- ZrPtSi₂ in Pmc2₁: WC (remark: doubtful: it includes the strain energy of another functional's geometry) formation energy -0.64 eV atom⁻¹
- L12 Pt₃Ag in Pm3̄m: PET-MAD-S 1.6 (machine-learned potential) formation energy 0.01 eV atom⁻¹
- Y₂ScAlO₆ in Fm3̄m: PBE formation energy -3.13 eV atom⁻¹
- Hf6FeTeS in P-6: PET-OMat-S (machine-learned potential) formation energy -0.50 eV atom⁻¹
- Hf₂Zr₂N₃ in R3m: TPSS (remark: doubtful: it includes the strain energy of another functional's geometry) formation energy -1.58 eV atom⁻¹
- Zn₆SSe₃Te₂ in P3m1: PBE formation energy -0.60 eV atom⁻¹
- LiCuH₂ in P4/mmm: LAK formation energy -0.09 eV atom⁻¹
- TiMoN in P3m1: TPSS formation energy -0.86 eV atom⁻¹
- SbBr₄ in Cmmm: r²SCAN+rVV10 (remark: doubtful: it includes the strain energy of another functional's geometry) formation energy -0.73 eV atom⁻¹
- Pt₃Cd₃Pb₂ in Pmm2: PBEsol formation energy -0.05 eV atom⁻¹
- InYB₂N₄ in Pmm2: PET-OMAD-S (machine-learned potential) formation energy -0.38 eV atom⁻¹
- Ti₂Nb₃CrN₆ in P3m1: SevenNet-l3i5 (machine-learned potential) formation energy -1.09 eV atom⁻¹
- TiTa₂Nb₂N₅ in R3m: r2SCAN formation energy -1.23 eV atom⁻¹
- B2 HfRu in Pm-3m: optB88-vdW formation energy -0.86 eV atom⁻¹ [experiment: formation enthalpy = -183.6 kJ/mol (calorimetry)]
- W₃NbSi₈ in P2/m: RPBE (remark: doubtful: it includes the strain energy of another functional's geometry) formation energy -0.34 eV atom⁻¹
- RuCo₂IrSi₈ in Pmmm: MACE-MPA-0 (machine-learned potential) formation energy -0.43 eV atom⁻¹
- SnSi₇C₈ in P3m1: r²SCAN+SOC (remark: doubtful: it includes the strain energy of another functional's geometry) formation energy -0.14 eV atom⁻¹
- W₃ReS₂Se₆ in Pm: PET-OMat-S (machine-learned potential) (remark: doubtful: it includes the strain energy of another functional's geometry) formation energy -0.48 eV atom⁻¹
- ZrSiC₂ in P3m1, P3m1 order with 38% unlike pairs: PBE formation energy -0.05 eV atom⁻¹
- Al₂Co in P3̄m1: r2SCAN (remark: doubtful: it includes the strain energy of another functional's geometry) formation energy -0.20 eV atom⁻¹
- TaVN₂ in P4/mmm: PET-OMat-S (machine-learned potential) formation energy -1.02 eV atom⁻¹
- Hf3W2N5 in R-3m: rSCAN (remark: doubtful: it includes the strain energy of another functional's geometry) formation energy -1.17 eV atom⁻¹
- ReGa₃ in P4₂/mnm: LDA (remark: doubtful: it includes the strain energy of another functional's geometry) formation energy -0.07 eV atom⁻¹
- ZrTiGe₂O₈ in Immm: MACE-MPA-0 (machine-learned potential) formation energy -2.51 eV atom⁻¹